Simulation summary

When Zr6CN3 [#5] is calculated with PET-OMat-S (machine-learned potential), the volume is 15 Å³/atom.
We ran rigid-ion Morse (force field) on Sr2SnO4 (strontium orthostannate) [#64] (remark: doubtful) and found that its volume is 15 Å³/atom.
We ran MACE-MPA-0 (machine-learned potential) on Li2La4AgAuO4Se4 [I-42m] and found that its volume is 20 Å³/atom.
When TaPt2Se3Te3 [#8] is calculated with MACE-MPA-0 (machine-learned potential), the volume is 27 Å³/atom.
We ran r²SCAN on hexagonal delafossite YCuO2 and found that its volume is 15 Å³/atom.
We ran r²SCAN on V2ZnN [#166] and found that its volume is 12 Å³/atom.
We ran PBEsol on NaMnCl3 (sodium manganese trichloride) [#148] and found that its volume is 23 Å³/atom. In the lab, it shows a volume of 23.36 Å³/atom (diffraction).
We ran r²SCAN on GaAl4AsSb4 [#160] and found that its volume is 28 Å³/atom.